We ran HSE06 on ordered GeSe0.75S0.25 (P-1, no. 2) and found that its calculated minimum direct band gap is 1.45 eV and its calculated band gap with SOC is 1.43 eV. In experiments on GeSe0.75S0.25 (alloy, Pnma), the band gap is 1.27 eV (nanostructure, diffuse reflectance).

We ran r²SCAN on CsNa2YBi2 (Pbcm, no. 57) and found that its calculated minimum direct band gap is 1.37 eV.

We ran HSE06 on chalcopyrite CdSiAs2 and found that its calculated minimum direct band gap is 1.51 eV. In the lab, it shows a band gap of 1.52 eV (chalcopyrite, 300 K, direct, undoped).

We ran r²SCAN on YIn3N4 (Cmc21) and found that its calculated minimum direct band gap is 0.97 eV.